Computed values

QSGW run on ordered AlAs0.8P0.2 (space group I-4) finished: calculated band gap = 2.36 eV
HSE06+D3(BJ) run on 1T-niobium diselenide (space group P-3m1), uniaxially strained by -2.4% along [1-100] finished: calculated band gap = 0.00 eV; vs experiment: unstrained NbSe2 (P63/mmc): band gap 0 eV (a metal, no gap)
HSE run on AsSb2S4 (space group R-3m) finished: calculated band gap = 0.00 eV
HSE run on Ba2AlBiO6 (space group Fm-3m) finished: calculated band gap = 1.38 eV
HSEsol run on Pb5S2SeTe2 (space group I4mm), +1.6% biaxial strain in the (110) plane finished: calculated band gap = 0.94 eV
MS0 run on RuCo4Ir3 (space group Pmmm) finished: calculated band gap = 0.00 eV
optB86b-vdW run on HgTe (space group P63/mmc), at 2 GPa finished: calculated band gap = 0.00 eV; vs experiment: HgTe (F-43m) at ambient pressure: band gap 0.0 eV (300 K)
HSE run on Hf2Nb2WC5 (space group R3m), +0.8% biaxial strain in the (0001) plane finished: calculated band gap = 0.00 eV
r²SCAN run on In2Al2PAs3 (space group Cmm2), +1.5% (001) biaxial strain finished: calculated band gap = 1.35 eV
GGA-PBEsol run on Ga3AlN4 (space group P3m1), +0.8% uniaxial strain along [0001] finished: calculated band gap = 2.20 eV; vs experiment: Al0.25Ga0.75N (alloy, amorphous): optical gap 4.1 eV (film, from transmission cutoff near 300 nm, UV-visible transmission)
rev-vdW-DF2 run on HfSn3S4Se2Te2 (space group Cm), -2.4% (001) biaxial strain finished: calculated band gap = 0.00 eV
DFT-LDA run on C6H9NO4S (space group P21/c), at 2 GPa finished: calculated band gap = 3.57 eV
r2SCAN+rVV10 run on Rh2Cu2Zn (space group R-3m) finished: calculated band gap = 0.00 eV
HSE run on ZnPb4S3Se2 (space group I4/mmm) finished: calculated band gap = 1.47 eV
HSE run on Pd6Cu2B (space group Fm-3m), keeping the Pd6Ag2B lattice finished: calculated band gap = 0.00 eV
r2SCAN+rVV10 run on Al3Te2Se2 (space group C2/m) finished: calculated band gap = 0.00 eV
HSE run on Pd3Sb (space group Pm-3m), keeping the Ni3Sb lattice finished: calculated band gap = 0.00 eV
r2SCAN+rVV10 run on SnS (space group Cmcm), on the lattice of ZnS finished: calculated band gap = 0.00 eV; vs experiment: unstrained SnS (orthorhombic layered, Pnma): band gap 1.15 eV (80 K, optical absorption)
r²SCAN run on MgVF6 (space group P4/mmm), P4/mmm order with 67% unlike pairs finished: calculated band gap = 0.00 eV
HSE12 run on Li2InNiF8 (space group Cmmm), P = 9 GPa finished: calculated band gap = 4.11 eV
GGA-PBEsol run on CoAg2Ni6Cu6 (space group Fmm2), at 6 GPa finished: calculated band gap = 0.00 eV
HSE06+D3 run on molybdenum diselenide (MoSe2) (space group P-6m2), P = 1.5 GPa finished: calculated band gap = 1.71 eV; vs experiment: MoSe2 (P-6m2): optical gap 1.64 eV (film, 1 layer, 12 K, micro-photoluminescence)
GW (G₀W₀@PBEsol) run on C2H8ClNOGe (space group P-1) finished: calculated band gap = 6.49 eV
HSE run on CsCl-type iron monosilicide, under biaxial strain of +1.5% in the (111) plane, other dimensions fixed finished: calculated band gap = 0.00 eV; vs experiment: FeSi (cubic): band gap 0.06 eV (approximate, at or below 100 K; gap disappears on warming)
r²SCAN run on YTaN2O (space group P4mm), P = 2.5 GPa finished: calculated band gap = 1.36 eV; vs experiment: YTaN2O (alloy, Pnma) at ambient pressure: band gap 2.1 eV (diffuse reflectance)
vdW-DF2 run on cesium vanadium trichloride (CsVCl3) (space group P63/mmc), +1% (0001) biaxial strain (remark: doubtful: the run may have ended in a false, metastable or unconverged electronic or spin state) finished: calculated band gap = 0.00 eV
GGA-PBEsol run on Ta2TiMo5 (space group I4/mmm) finished: calculated band gap = 0.00 eV
HISS run on CeFeGe2 (space group Cmcm) finished: calculated band gap = 0.00 eV
B1WC run on FeOBr (space group P2/c) (remark: doubtful) finished: calculated band gap = 2.21 eV
HSE run on tristrontium aluminate (Sr3Al2O6) (space group I4/mmm), +2.4% (100) biaxial strain finished: calculated band gap = 3.46 eV; vs experiment: unstrained Sr3Al2O6 (Pa-3): band gap 6.3 eV
HSE run on RbPtO6I (space group P312) finished: calculated band gap = 3.49 eV
rev-vdW-DF2 run on C6H2B2Cl2Se4 (space group P-1) finished: calculated band gap = 2.88 eV